DFT results

Calculations on VWTi2O8 in Cmmm, orthorhombic with HSE06 (remark: not the ground state) yield a magnetization M of 0.25 μB/atom.
Calculations on Pt3Co3Fe2 in Fmmm, orthorhombic with PBEsol yield a magnetization M of 1.48 μB/atom.
Calculations on VNb in Pm-3m, cubic (lattice fixed to that of NbW) with LDA (remark: doubtful) yield a magnetization M of 0.00 μB/atom.
Calculations on ZnNiPt2 in C2/m, monoclinic (lattice fixed to that of Pt2NiCd) with LDA yield a magnetization M of 0.05 μB/atom.
With revPBE, we obtain for Mn2LaSi2 in I4/mmm, tetragonal (biaxially strained by +1.5% in the (001) plane) a magnetization M of 0.71 μB/atom. In experiments on unstrained Mn2LaSi2 (ThCr2Si2 type, I4/mmm), the saturation moment per atom is 0.616 μB (powder, 4.2 K, at 20 kOe, Faraday method).
With r2SCAN, we obtain for FeLi2O3 in Cmc21, orthorhombic (biaxially strained by -2% in the (100) plane) a magnetization M of 0.00 μB/atom.
With PBE, we obtain for TiGe3 in Pm-3n a magnetization M of 0.09 μB/atom.
With r2SCAN, we obtain for VCrS4 in Imma, orthorhombic (P = 2 GPa) a magnetization M of 0.47 μB/atom.
Calculations on rock-salt CrN with WC (remark: not the ground state) yield a magnetization M of 0.96 μB/atom.
With r2SCAN, we obtain for PtFe in Pm-3m, cubic (remark: not the ground state) a magnetization M of 1.82 μB/atom. In the lab, PtFe (L1_0, P4/mmm) shows a saturation moment per atom of 1.7 μB (approximate value, magnetometry).
Calculations on L12 MnNi3 in Pm-3m, cubic with r2SCAN yield a magnetization M of 1.39 μB/atom. Measurements on MnNi3 (Pm-3m) find a saturation moment per atom of 1.1 μB (Cu3Au type, 0 K, ordered).
With PBEsol, we obtain for CuCoFe2 in P2/m, monoclinic ((001) biaxial strain, ε∥ = +3.6%, ε⊥ = 0) a magnetization M of 1.75 μB/atom.
With r2SCAN, we obtain for Ni5Na8O10 in Cm, monoclinic a magnetization M of 0.09 μB/atom.
With AM05, we obtain for H2InFeO4 in Pm, monoclinic (remark: not the ground state) a magnetization M of 0.62 μB/atom.
With LDA, we obtain for FeMnSr2O6 in P4/mmm, tetragonal a magnetization M of 0.62 μB/atom.
Calculations on ThCr2Si2-type Co2BaAs2 with RPBE yield a magnetization M of 0.24 μB/atom.
With LDA, we obtain for MnBi in P63/mmc (+1.2% biaxial strain in the (0001) plane) a magnetization M of 1.63 μB/atom. In the lab, unstrained MnBi (NiAs type, low-temperature phase, P63/mmc) shows a saturation moment per atom of 1.92 μB.
With HSEsol, we obtain for FeRuSr2O6 in P4/mmm, tetragonal (uniaxially strained by +1.5% along [110]) a magnetization M of 0.75 μB/atom.
With SCAN, we obtain for SrCaRu2O6 in I-42m a magnetization M of 0.03 μB/atom.
With r2SCAN, we obtain for a sheet of Mn2PAsS6 a magnetization M of 0.80 μB/atom.
Calculations on RuHfSr2O6 in I4/m, tetragonal (biaxially strained by -2% in the (100) plane) with PBE yield a magnetization M of 0.20 μB/atom.
With PBE+U, we obtain for BiCoO3 in Pnma a magnetization M of 0.00 μB/atom.
With r2SCAN+rVV10, we obtain for V6O13 in C2/m, monoclinic a magnetization M of 0.21 μB/atom.
With rev-vdW-DF2, we obtain for olivine CoLiPO4 a magnetization M of 0.43 μB/atom. When it is measured, the saturation moment per atom is 0.5143 μB (olivine, orthorhombic, along b, pulsed-field magnetization).
Calculations on VTiS4 in P-3m1, trigonal (biaxially strained by -0.8% in the (0001) plane) with LDA yield a magnetization M of 0.06 μB/atom.
Calculations on WTi2CrN4 in P-3m1 (on the lattice of WMo2CrN4) with PBE yield a magnetization M of 0.25 μB/atom.
With r2SCAN, we obtain for Zn8CoMgO10 in P3m1, trigonal a magnetization M of 0.15 μB/atom.
Calculations on perovskite-type Rh3GdB (shear strain of +3% between the [110] and [001] directions) with PBEsol yield a magnetization M of 1.40 μB/atom. In experiments on unstrained Rh3GdB (cubic perovskite, Pm-3m), the saturation moment per atom is 1.374 μB (ceramic, 2 K, isothermal magnetisation).
Calculations on TiV2NbO8 in Cmm2 with r2SCAN+rVV10 yield a magnetization M of 0.25 μB/atom.
Calculations on MnBiVO5 in P-1 with r2SCAN yield a magnetization M of 0.62 μB/atom.
Calculations on AgCo in P-6m2, hexagonal (AFM, alternating (0001) planes) with revPBE yield a magnetization M of 0.00 μB/atom.
With LDA (VWN), we obtain for FeB in Pnma a magnetization M of 0.54 μB/atom. Experimentally, FeB (Pnma) has a saturation moment per atom of 0.55 μB (beta-FeB type, 4 K, magnetometry).